Computed values

DFT (PBE) predicts that CdMg2N2 [P-3m1] has a frequency of the lowest Γ-point optical mode (negative values denote imaginary frequencies) of 89.53 cm-1.
HSE06@PBE gives Cs2NaAlCl6 [Fm-3m] a theoretical energy band gap of 5.59 eV.
MACE-MPA-0 (machine-learned potential) gives Sr2TiSnO6 [Fm-3m] (at 4.5 GPa) a cell volume per atom of 12.6 Å³/atom.
mBJ predicts that Lu2InGaO6 [P-3m1] has an electron effective mass of 0.39 m₀.
DFT (PBEsol) predicts that Fe4SnGe7 [Amm2] (-1% equibiaxial strain in (100)) has a magnetic moment of 0.36 μB per atom.
PET-MAD-S 1.6+D3(BJ) (machine-learned potential) predicts that Sb2Se2Te [R-3m] (+1% biaxial strain in the (0001) plane) has a frequency of the lowest Γ-point optical mode (negative values denote imaginary frequencies) of 58.71 cm-1.
RPBE gives Ti2Hf2VN5 [I4mm] a magnetic moment of 0.07 μB per atom.
DFT (PBEsol) gives Hf2GeO6 [P-3m1] a static dielectric constant ε0 of 47.9.
DFT (PBEsol) gives Ga3AlN4 [P3m1] (+1.2% biaxial strain in the (10-10) plane) a strain-induced change in total energy of 3.785 meV per atom and a mean biaxial stress (tension positive) of 4.593 GPa.
r2SCAN meta-GGA predicts that TaNbCo6 [P4/mmm] has an electronic DOS in a window of about ±0.2 eV centered on the Fermi energy of 0.816 states/eV per atom.
DFT (PBE) predicts that CsCl-type RuAl has a cell volume per atom of 13.5 Å³/atom. Measurements on RuAl (Pm-3m) find a volume of 13.39 Å³/atom (diffraction).
PBEsol+SOC gives ZrAl [P4/mmm] an electronic DOS in a window of about ±0.2 eV centered on the Fermi energy of 0.763 states/eV per atom and a mean carrier speed at the Fermi energy of 4.822 10⁵ m/s.